C12H12S4 (P21/c): calculated and measured properties

Volume. Calculations give 10.02 Å³/atom with r2SCAN+D3(BJ), 10.06 Å³/atom with rVV10, 10.16 Å³/atom with r2SCAN+D3(BJ)-ATM, 10.11 Å³/atom with HSE06+D3(BJ), 9.139 Å³/atom with LDA and 10.09 Å³/atom with PET-MAD-S 1.6+D3(BJ) (machine-learned potential). Experiment gives 10.66 Å³/atom (296 K, diffraction).